{"formula": "ZrThAs", "sg": "I4/mmm", "xc": "r²SCAN+rVV10", "mean atomic volume [Å³/atom]": 24}
{"formula": "RbRh2As2", "sg": "I4/mmm", "xc": "r²SCAN+rVV10", "mean atomic volume [Å³/atom]": 22}
{"formula": "tetragonal LaOF", "sg": "P4/nmm", "xc": "r²SCAN+rVV10", "mean atomic volume [Å³/atom]": 16, "experiment": "volume = 16.32 Å³/atom (diffraction)"}
{"formula": "GaPtRh3Mg4", "sg": "I4mm", "xc": "r2SCAN meta-GGA", "mean atomic volume [Å³/atom]": 15}
{"formula": "Al2LaGe2", "sg": "I4/mmm", "xc": "DFT (PBE)", "mean atomic volume [Å³/atom]": 21, "experiment": "Al2LaGe2 (P-3m1): volume = 22.43 Å³/atom (diffraction)"}
{"formula": "Os2RuRe2", "sg": "Ama2", "xc": "r2SCAN meta-GGA", "mean atomic volume [Å³/atom]": 14}
{"formula": "B-V2O5", "sg": "C2/c", "xc": "r²SCAN+rVV10", "mean atomic volume [Å³/atom]": 10, "experiment": "V2O5 (Pmmn): volume = 12.91 Å³/atom (diffraction)"}
{"formula": "Zn2Be4Cu2Ni3", "sg": "I4/mmm", "case": "without spin polarization", "xc": "r2SCAN meta-GGA", "mean atomic volume [Å³/atom]": 10}
{"formula": "GaTh2", "sg": "I4/mcm", "xc": "DFT (PBE)", "mean atomic volume [Å³/atom]": 28, "experiment": "volume = 27.75 Å³/atom (diffraction)"}
{"formula": "Mg2P3Cl", "sg": "C2/c", "xc": "r2SCAN meta-GGA", "mean atomic volume [Å³/atom]": 22}
{"formula": "ZnNiGd", "sg": "P-62m", "xc": "r2SCAN meta-GGA", "mean atomic volume [Å³/atom]": 18}
{"formula": "Ba2AuO2I", "sg": "C2/m", "xc": "r²SCAN+rVV10", "mean atomic volume [Å³/atom]": 30}